DFT results

| Formula | Symmetry | Case | Functional | Remark | Result | measured |
|---|---|---|---|---|---|---|
| Cs<sub>2</sub>CaMnBr<sub>6</sub> | P-3m1 | - | DFT (LDA) | doubtful: it includes the strain energy of another functional's geometry | E<sub>form</sub> -2.02 eV atom⁻¹ | - |
| Ba<sub>5</sub>P<sub>4</sub> | Cmce | under biaxial strain of +1.5% in the (001) plane | CHGNet 0.3.0+D3(BJ) (machine-learned potential) | - | volume per atom 32.2 Å3/atom | unstrained Ba5P4 (Pnma): volume 32.10 Å³/atom (diffraction) |
| In4BiSb3 | P-43m | - | MACE-MPA-0 (machine-learned potential) | - | volume per atom 36.9 Å3/atom | - |
| RbIn<sub>2</sub>TlSe<sub>4</sub> | P-6m2 | under biaxial strain of +1% in the (10-10) plane | DFT-r2SCAN | - | strain energy 1.235 meV per atom; average in-plane stress (tensile positive) 0.701 GPa | - |
| Ni<sub>2</sub>Ga<sub>2</sub>Al | P-3m1 | under biaxial strain of -1% in the (0001) plane | PET-OMAD-S (machine-learned potential) | - | lowest Γ-point phonon frequency excluding acoustic modes (imaginary reported as negative) 150.2 cm^-1 | - |
| ZrTa<sub>3</sub>Si<sub>4</sub>Te<sub>4</sub> | I4mm | under biaxial strain of +2.4% in the (001) plane | rVV10 | without LO-TO splitting | ω<sub>max</sub>(Γ) 360 cm^-1 | - |
| Al<sub>4</sub>GeSnO<sub>10</sub> | Amm2 | - | DFT-r2SCAN | - | E<sub>form</sub> -2.68 eV atom⁻¹ | - |
| ZnO<sub>2</sub> | Pa-3 | under biaxial strain of -1.5% in the (001) plane | DFT-r2SCAN | - | lowest Γ-point phonon frequency excluding acoustic modes (imaginary reported as negative) 125.4 cm^-1; mean electronic dielectric constant ε<sub>∞</sub> 3.788; long-wavelength refractive index n<sub>∞</sub> averaged over polarisation directions 1.946 | - |
| TaCoSn | F-43m | keeping the VCoSn lattice | TASK | - | net magnetization 0.00 Bohr magnetons per atom | - |
| Na<sub>2</sub>MoO<sub>2</sub>S<sub>2</sub> | C2/c | - | HSE12s | - | volume per atom 21.6 Å3/atom | - |
| YZr<sub>2</sub>Cu | P4mm | - | DFT-r2SCAN | doubtful | Drude plasma frequency for light polarized along c 2.046 eV | - |
| Cs<sub>4</sub>Au<sub>4</sub>Se<sub>2</sub>TeS | Imm2 | keeping the Rb<sub>4</sub>Au<sub>4</sub>Se<sub>2</sub>TeS lattice | HISS | - | calculated band gap 2.74 eV | - |
| NaScAg2Cl6 | R3 | - | HSEsol+SOC | - | volume per atom 23.4 Å3/atom | - |
| BaSrAl<sub>4</sub>S<sub>4</sub>Se<sub>4</sub> | C222 | external pressure of 2 GPa | DFT-r2SCAN | - | lowest Γ-point phonon frequency excluding acoustic modes (imaginary reported as negative) 36.22 cm^-1; mean electronic dielectric constant ε<sub>∞</sub> 4.614; long-wavelength refractive index n<sub>∞</sub> averaged over polarisation directions 2.148 | - |
| CaAg<sub>2</sub>In | Fm-3m | external pressure of 3 GPa | DFT (LDA) | - | average DOS within approximately ±0.2 eV of the Fermi level 0.433 states/eV per atom; average Fermi velocity 8.135 10⁵ m/s | - |
| W<sub>2</sub>CSi | Pmm2 | - | DFT-r2SCAN | - | cell parameter a 2.836 Å; length of lattice vector b 3.006 Å; cell length c 6.137 Å; density 12.94 g cm⁻³; ⟨d<sub>NN</sub>⟩ 2.282 Å | - |